DFT results

WN [No. 194]
functional: PET-OMAD-S (machine-learned potential)
formation energy: -0.4 eV per atom
experimental value: WN (phase not stated): formation enthalpy = -24 kJ/mol

ordered W0.5Mo0.5N [No. 25]
functional: DFT-PBEsol
volume: 10 Å³ per atom

In2GaPSb2 [P3m1]
functional: PW91
formation energy: -0.1 eV per atom

ordered GeS0.5Se0.5 [No. 31]
functional: rev-vdW-DF2
electron effective mass: 0.28 electron masses

ordered Sc0.5In0.5N [No. 166], (0001) plane strained biaxially by +1%
functional: r2SCANh
calculated band gap: 3.0 eV

ordered Al0.5Ga0.5 [No. 62]
functional: DFT-r2SCAN
volume: 18 Å³ per atom

HfMoSi [No. 62], (001) plane strained biaxially by +1.5%
functional: DFT-PBEsol
remark: doubtful: the average over energy may be far from the value at the Fermi level itself, and can even change the other way
density of states within about 0.4 eV of the Fermi level: 0.437 states/eV per atom

Ni3CdGe4O8 [No. 6]
functional: DFT-PBE
remark: not the ground state
density: 5.134 g/cm³
mean distance to the nearest neighbour: 1.922 Å
lattice constant a: 8.512 Å
lattice constant b: 3.113 Å
lattice constant c: 8.667 Å
β of the conventional cell: 95.21 °

NaAuBr3 [C2/m]
functional: DFT-PBE
shortest distance from Au to its first shell of neighbours: 2.476 Å
longest distance from Au to its first shell of neighbours: 2.519 Å

NiAs-type NiTe [P63/mmc]
functional: DFT-PBEsol
lattice constant a: 3.972 Å
lattice constant c: 5.180 Å
density: 8.741 g/cm³
mean distance to the nearest neighbour: 2.612 Å
shortest distance from Te to its first shell of neighbours: 2.634 Å
longest distance from Te to its first shell of neighbours: 2.634 Å
experimental value: a = 3.957, c = 5.354 Å (NiAs type), density = 8.5 g/cm³ (NiAs type, X-ray density, X-ray powder diffraction)

Ge2Ga2Te5 [Cm]
functional: DFT-PBE
volume: 29 Å³ per atom

Rb2AgCrF6 [No. 225], -3% uniaxial strain parallel to [110]
functional: DFT-PBE
largest spin moment on one atom: 2.817 μB
energy relative to the unstrained cell: 2.173 meV/atom
uniaxial stress, positive in tension: -1.237 GPa

HfSi3C2Ge2 [No. 156]
functional: DFT-PBEsol
formation energy: 0.0 eV per atom

K3InCl6 [No. 225]
functional: DFT-PBEsol
remark: doubtful
hole mass (harmonic mean over directions): 2.108 m_e

GeTi3O8 [No. 115], in the HfTi3O8 lattice
functional: DFT-PBE
remark: without LO-TO splitting
highest zone-center phonon: 623 cm⁻¹

HfTaW4 [No. 216]
functional: SevenNet-l3i5 (machine-learned potential)
shear modulus (Hill average): 66.21 GPa
Young's modulus (Hill average): 182.0 GPa
elastic constant C11: 314.1 GPa
elastic constant C12: 206.0 GPa
elastic constant C44: 75.79 GPa
Poisson's ratio (Hill average): 0.375

TiPtSe2Te2, sheet, +4% uniaxial strain along a shortest lattice vector
functional: DFT-r2SCAN
lattice constant a: 3.895 Å
lattice constant b: 6.223 Å
mean distance to the nearest neighbour: 2.589 Å
height between the outermost atoms: 3.374 Å
shortest distance from Ti to its first shell of neighbours: 2.525 Å
longest distance from Ti to its first shell of neighbours: 3.361 Å

CaSnO2 [P4mm]
functional: PBE+D3(BJ)
remark: doubtful
lattice constant c: 4.322 Å

BaCd2PAs [P4mm]
functional: DFT-PBEsol
remark: without LO-TO splitting
highest zone-center phonon: 280 cm⁻¹

HgZn2SeTe2 [No. 156], under biaxial strain of +4.5% in the (10-10) plane, other dimensions fixed
functional: r2SCANh
calculated band gap: 0.6 eV

CdIn2GeO6 [No. 187], under 16 GPa
functional: PET-OMat-S (machine-learned potential)
volume: 12 Å³ per atom

Ba3ZrTiSnO9 [No. 38]
functional: DFT-PBE
remark: doubtful
electron effective mass: 1.89 electron masses

Al2TaNbN4O2 [No. 1]
functional: DFT-r2SCAN
calculated smallest direct gap: 3.245 eV

La2Ba2CuO6 [No. 139]
functional: MACE-MPA-0 (machine-learned potential)
shear modulus (Hill average): 43.17 GPa
Young's modulus (Hill average): 112.2 GPa
elastic constant C11: 178.9 GPa
elastic constant C12: 47.50 GPa
elastic constant C13: 61.93 GPa
elastic constant C33: 142.2 GPa

B3 MgTe
functional: WC
Poisson's ratio (Hill average): 0.358
longitudinal speed of sound in a polycrystal: 3.697 km/s
transverse speed of sound in a polycrystal: 1.740 km/s
elastic Debye temperature: 181.1 K

Tb5Ni2In4 [No. 55]
functional: DFT-PBE
lattice constant a: 8.030 Å
lattice constant b: 18.00 Å
lattice constant c: 3.611 Å
experimental value: a = 7.907 Å (130 K, neutron powder diffraction, on the paper's own axes)

TiNb2CN2 [I4mm]
functional: MACE-MPA-0 (machine-learned potential)
formation energy: -1.1 eV per atom

VPt2Se6 [No. 12], (001) plane strained biaxially by -3%
functional: PBE+rVV10L
density of states within about 0.2 eV of the Fermi level: 0.467 states/eV per atom
spin polarisation near the Fermi level: 66.87 %
largest spin moment on one atom: 1.374 μB

InAlS3 [No. 155]
functional: MACE-MPA-0+D3(BJ) (machine-learned potential)
remark: without LO-TO splitting
highest zone-center phonon: 361 cm⁻¹

AlAs, [001]–[110] shear strain: +3%
functional: DFT-PBE
remark: without LO-TO splitting
highest zone-center phonon: 350 cm⁻¹
experimental value: unstrained AlAs (zinc blende, F-43m): highest zone-centre phonon = 363 cm⁻¹ (Raman)

Li4GeO4 [P-1], +1% biaxial strain in the (001) plane
functional: DFT-PBEsol
longest distance from Ge to its first shell of neighbours: 1.792 Å
strain normal to the (001) plane: -0.595 %

ordered Sn0.4Ge0.6Se [No. 12], (001) plane strained biaxially by +2%
functional: DFT-PBEsol
volume: 24 Å³ per atom